First-principles data

We ran r2SCAN+rVV10 on CuCdAl3Sb2Te3 (space group Imm2) and found that its incompressibility is 53 GPa.
We ran r2SCAN+U on monoclinic VWO4 (space group C2/m, no. 12) and found that its incompressibility is 175 GPa.
We ran GGA-PBEsol on TaBi7H2 (space group C2/m) and found that its incompressibility is 38 GPa.
We ran r²SCAN on orthorhombic TiV2B4 (space group Immm, no. 71) and found that its incompressibility is 277 GPa.
We ran r²SCAN on Al2S3 (space group Imm2) and found that its incompressibility is 35 GPa.
We ran r²SCAN on AlTi7N8 (space group P4/mmm) and found that its incompressibility is 293 GPa.
When orthorhombic MnTaNbO6 (space group P21212, no. 18) is calculated with r2SCAN+U, the incompressibility is 150 GPa.
We ran r²SCAN on Cs2Te3 (space group Cmc21) and found that its incompressibility is 11 GPa.
We ran r²SCAN on Sc3TiCo4 (space group Im-3m) and found that its incompressibility is 112 GPa.
We ran r²SCAN on Li3PbSb3Te7 (space group R3) and found that its incompressibility is 25 GPa.
When cubic Fe3Co9Si4 (space group Pm-3m, no. 221) is calculated with r²SCAN, the incompressibility is 238 GPa.
We ran r²SCAN on pyrite-type cadmium peroxide and found that its incompressibility is 127 GPa.
We ran r²SCAN on Cs2SnSi3As6 (space group C2/c) and found that its incompressibility is 35 GPa.
When Rb4Cu2HgO4 (space group P21/c) is calculated with r2SCAN+U, the incompressibility is 23 GPa.
When tetragonal ZnGeAs2 (zinc germanium diarsenide) (space group P-4m2, no. 115) is calculated with r2SCAN+rVV10, the incompressibility is 73 GPa.
When triclinic Cs2AgSbSe4 (space group P-1, no. 2) is calculated with r2SCAN+rVV10, the incompressibility is 17 GPa.
We ran r²SCAN on monoclinic Y3Ta2NbO12 (space group C2/c, no. 15) and found that its incompressibility is 159 GPa.
When hexagonal RuB (ruthenium monoboride) (space group P63/mmc, no. 194) is calculated with r²SCAN, the incompressibility is 312 GPa. Measurements on RuB (P-6m2) find a bulk modulus of 261 GPa (powder).
When monoclinic NiNbVO6 (space group C2/m, no. 12) is calculated with r²SCAN, the incompressibility is 150 GPa.
When cation-ordered wurtzite Zn3WN4 is calculated with r²SCAN, the incompressibility is 162 GPa.
We ran r²SCAN on tetragonal TiCu3Si (space group P4/nmm, no. 129) and found that its incompressibility is 160 GPa.
When rhombohedral Mg3GaN3 (space group R3m, no. 160) is calculated with r²SCAN, the incompressibility is 133 GPa.
When rhombohedral LiZr4S7 (space group R3m, no. 160) is calculated with r2SCAN+rVV10, the incompressibility is 49 GPa.
When tetragonal Cu2TiO4 (space group I41/a, no. 88) is calculated with r2SCAN+U, the incompressibility is 205 GPa.